Calculated properties

When the niobium tungsten sulfide NbW3S8 (space group Pm, monoclinic) is calculated with GFN1-xTB (tight binding) (remark: doubtful: it relaxed to a cell whose proportions differ from the given one's by over 8%), the mean atomic volume is 16.8 Å^3/atom.

When w-BN (space group P63mc) is calculated with PBE, the formation energy is -1.16 eV atom⁻¹. As measured, BN (P63mc) has a formation enthalpy of -263.2 kJ/mol (powder, 298.15 K, fluorine bomb calorimetry).